First-principles data

An atomically thin sheet of MgMoO₄ (magnesium molybdate) (C2/c, #15) (2 layers) was studied in HSE06+D3, where its computed band gap equals 4.77 eV. Experiment gives bulk MgMoO4 (C2/m) a band gap of 4.97 eV (single crystal, optical absorption edge).